Simulation summary

With vdW-DF-C09, we obtain for gamma-Mg2SiO4 (under an applied pressure of 7.5 GPa) (remark: doubtful) a hole effective mass mh* harmonically averaged over directions of 2.916 mₑ.

With r²SCAN, we obtain for Ti3AlC in Pm-3m a near-Fermi-level density of states (DOS, window half-width ≈ 0.2 eV) of 0.565 states/eV per atom, an orientationally averaged unscreened plasma frequency of 3.160 eV and a directionally averaged resistivity–mean free path product of 16.29 10⁻¹⁶ Ω m².

With HSE06@PBE, we obtain for dolomite (CaMgC2O6) (under an applied pressure of 6 GPa) a calculated band gap Eg of 7.3 eV.

With PET-OMAD-S (machine-learned potential), we obtain for K4HI3 in Pm-3m, cubic a Debye temperature from elastic constants of 151.2 K.

Experimentally, ZnCO3 (R-3c) has a = 4.653, c = 15.025 Å (calcite type (smithsonite), 299 K, X-ray diffraction) and a density of 4.4 g/cm³ (smithsonite). Calculations on smithsonite (ZnCO3) in R-3c, rhombohedral with PBEsol yield a cell length a of 4.659 angstrom, a c lattice constant of 14.89 angstrom, a density ρ of 4.462 g/cm^3, a mean nearest-neighbour (NN) spacing of 1.453 angstrom, a shortest bond length from Zn to its first coordination sphere of 2.104 angstrom and a longest center-to-vertex distance in the Zn coordination polyhedron of 2.104 angstrom.

With PBEsol, we obtain for SbAlN2 in R-3m, rhombohedral a Debye temperature from elastic constants of 475.2 K.

With PBEsol, we obtain for CuZnP in F-43m a near-Fermi-level density of states (DOS, window half-width ≈ 0.2 eV) of 0.056 states/eV per atom, a GH of 36.66 GPa, a Young's modulus E in the Hill approximation of 99.04 GPa, a stiffness matrix element C11 of 142.8 GPa, a stiffness matrix element C12 of 94.39 GPa and a stiffness matrix element C44 of 48.41 GPa.

Calculations on ordered Ga0.5Al0.5N in P3m1, trigonal (-1.2% (0001) biaxial strain) with PET-OMat-S (machine-learned potential) yield a strain energy per atom of 4.487 meV/atom and a mean in-plane stress σ∥ (positive = tensile) of -5.467 GPa.

With PBEsol, we obtain for AuCu2In in P-3m1, trigonal a lowest optical phonon frequency at Γ (imaginary shown as negative) of 64.42 cm^-1.

With HSE06, we obtain for CaGaSiH in P3m1 (on the lattice of SrGaSiH) a calculated Eg^dir of 1.824 eV.

When unstrained ZnSe (F-43m) is measured, the shear modulus is 29.1 GPa and the Young's modulus is 67.2 GPa (polycrystal, 298 K, chemical vapour deposited). When unstrained ZnSe (sphalerite, F-43m) is measured, the Poisson's ratio is 0.28 (CVD material). Calculations on zincblende ZnSe in F-43m, cubic (+2% (001) biaxial strain) with PBEsol yield a GH of 28.46 GPa, a Young's modulus E in the Hill approximation of 73.93 GPa, a strain energy per atom of 3.645 meV/atom, a mean in-plane stress σ∥ (positive = tensile) of 1.427 GPa and a polycrystalline Poisson's ratio ν (Hill average) of 0.299.

Calculations on TaHfC2 in P4/mmm, tetragonal (in the TaNbC2 lattice) with r²SCAN yield a calculated band gap Eg of 0.0 eV.